Computed values

zinc monoxide (ZnO), -1.5% biaxial strain in the (10-10) plane; r²SCAN (remark: without LO-TO splitting); highest-frequency Γ mode without LO–TO splitting 549 cm^-1 [observed: unstrained ZnO (P63mc): highest zone-centre phonon 551.7 cm⁻¹ (single crystal, 10 K, inelastic neutron scattering)]
MnPt2 intermetallic [Immm], on the lattice of VPt2; PBEsol (remark: without LO-TO splitting); highest-frequency Γ mode without LO–TO splitting 221 cm^-1